With HSE06 hybrid DFT, we obtain for Cr3HfCN3 in P4/mmm an electronic density of states near the Fermi level (within about 0.2 eV) of 0.090 states/eV per atom, a spin polarisation of the electronic states near the Fermi level of 7.84 %, a shear modulus (VRH average) of 201.3 GPa, a Young's modulus (Voigt–Reuss–Hill average) of 478.4 GPa, a single-crystal elastic constant C11 of 592.8 GPa and a single-crystal elastic constant C12 of 99.27 GPa. Calculations on triclinic C$_{18}$H$_4$Cl$_4$N$_4$S$_4$ in P$\bar{1}$, triclinic (at 2 GPa) with r2SCAN+D3(BJ) (remark: doubtful: the cell isn't fully relaxed) yield a cell volume per atom of 12.2 A^3/atom. As measured, C18H4Cl4N4S4 (P-1) at ambient pressure has a volume of 13.47 Å³/atom (93 K, diffraction). With rev-vdW-DF2, we obtain for Hg4Se3S in P-1 an E$_{onset}$ (α = 10 μm⁻¹) of 1.949 eV, a 589 nm refractive index of 4.269, a 589 nm extinction coefficient of 0.748, a 193 nm refractive index of 0.974 and a 193 nm extinction coefficient of 1.717. Calculations on tetragonal Mo$_2$TaB$_2$ in P4/mbm, tetragonal ((001) plane strained biaxially by +2.4%, remaining dimensions unchanged) with MVS yield an electronic density of states near the Fermi level (within about 0.2 eV) of 0.531 states/eV per atom.